DFT results

## Au3Cu2Zn3 (P-62m)
r²SCAN results
lattice constant a: 7.009 Å
length of lattice vector c: 2.872 Å
volumetric mass density: 12.42 g cm⁻³
⟨d_NN⟩: 2.582 Å
minimum interatomic distance: 2.528 Å

## merenskyite (palladium ditelluride)
r²SCAN results
lattice constant a: 4.066 Å
length of lattice vector c: 5.261 Å
experiment: a = 4.036, c = 5.128 Å (CdI2 type)

## tetragonal FePtPdNi5 (P4/mmm, #123), Zn_Fe, 1-in-4 replacement
PBEsol results
lattice constant a: 3.679 Å
length of lattice vector c: 6.942 Å
average distance from the dopant site to its 12 nearest neighbors: 2.523 Å
ΔV_atom/V_atom: 0.258 %

## C15 TaCo2 (Fd-3m, #227), Nb_Co, 1-in-16 replacement
r²SCAN results
lattice constant a: 6.825 Å
average distance from the dopant site to its 6 nearest neighbors: 2.469 Å
ΔV_atom/V_atom: 3.082 %

## monoclinic La2ZnPtO6 (P21/c, #14)
r²SCAN results
lattice constant a: 5.590 Å
b-axis lattice constant: 5.701 Å
length of lattice vector c: 9.700 Å
volumetric mass density: 8.336 g cm⁻³
⟨d_NN⟩: 2.108 Å
lattice parameter β (conventional cell): 125.2 °
experiment: a = 5.594, b = 5.688 Å (X-ray powder Rietveld, on the paper's own axes)

## tetragonal Sr8Sb5Te (I-4, #82)
r²SCAN results
lattice constant a: 9.998 Å
length of lattice vector c: 10.01 Å

## trigonal Hf3Fe2In3 (P31m, #157)
r²SCAN results
lattice constant a: 7.252 Å
length of lattice vector c: 3.231 Å

## tetragonal CaZrV2O8 (I-4m2, #119), Hf_V (site 1 of 2), 1-in-6 replacement
r²SCAN results
lattice constant a: 7.042 Å
length of lattice vector c: 6.265 Å
average distance from the dopant site to its 4 nearest neighbors: 1.921 Å
ΔV_atom/V_atom: 2.894 %